Sr3NiPtO6 (R-3c): theory against experiment

Lattice constant c. Calculations give 11.2 Å with DFT (r2SCAN) and 11.21 Å with DFT (PBEsol). Experiment gives 11.2 Å (K4CdCl6-type, hexagonal setting, 300 K, powder X-ray diffraction) and 11.155 Å (K4CdCl6-derived rhombohedral, ceramic, hexagonal setting, x-ray diffraction).

Lattice constant a. Calculations give 9.478 Å with DFT (PBEsol) and 9.58 Å with DFT (r2SCAN). In the lab it is 9.583 Å (K4CdCl6-derived rhombohedral, ceramic, hexagonal setting, x-ray diffraction) and 9.589 Å (K4CdCl6-type, hexagonal setting, 300 K, powder X-ray diffraction).